Computed values

## monoclinic Nb<sub>4</sub>Pt [C2/m, no. 12]
RPA@r²SCAN results
formation energy: -0.24 eV per atom

## cubic C [Fd-3m, no. 227], +1.2% uniaxial strain along [111]
r²SCAN+D4 results
static dielectric constant: 5.8
observed: C (diamond, Fd-3m): static permittivity 5.5 (undoped)

## trigonal Pb<sub>4</sub>Cd<sub>2</sub>Se<sub>5</sub>Te [P-3m1, no. 164], +0.75% biaxial strain in the (0001) plane
LDA results
calculated band gap: 0.26 eV

## Nb4B2SnGe [P-6m2]
PET-MAD-S 1.6 (machine-learned potential) results
shear modulus (Hill average): 109.7 GPa
Young's modulus (Hill average): 267.5 GPa
elastic constant C11: 276.8 GPa
elastic constant C12: 74.53 GPa
elastic constant C13: 120.0 GPa
elastic constant C33: 244.7 GPa

## AlB2-type CrB<sub>2</sub>
HSE06 results
volume: 7.9 Å³ per atom
observed: volume 7.82 Å³/atom (diffraction)

## rhombohedral BiGaF<sub>6</sub> [R-3, no. 148], +0.5% biaxial strain in the (11-20) plane
HSE06 results
calculated smallest direct gap: 6.676 eV
energy relative to the unstrained cell: 0.088 meV/atom
mean in-plane stress, positive in tension: 0.192 GPa

## tetragonal Al<sub>2</sub>GeS [I-42d, no. 122], -1.5% biaxial strain in the (110) plane, other dimensions held
HSE06 results
calculated band gap: 1.69 eV

## monoclinic BiAsTe<sub>3</sub> [Cm, no. 8]
r²SCAN+D3(BJ) results
formation energy: -0.09 eV per atom

## orthorhombic In<sub>3</sub>Ga<sub>3</sub>NPSb<sub>4</sub> [Pmm2, no. 25]
PET-OMat-S (machine-learned potential) results
volume: 27.5 Å³ per atom

## cubic KYRuH<sub>6</sub> [F-43m, no. 216]
revTPSS results
remark: doubtful
hole mass (harmonic mean over directions): 5.813 m_e

## orthorhombic In<sub>4</sub>AlSbP<sub>4</sub> [Imm2, no. 44]
r²SCAN+D3(BJ) results
formation energy: -0.36 eV per atom

## wurtzite ZnS [P63mc]
MS-PBEl results
volume: 20.0 Å³ per atom
observed: volume 19.81 Å³/atom (diffraction)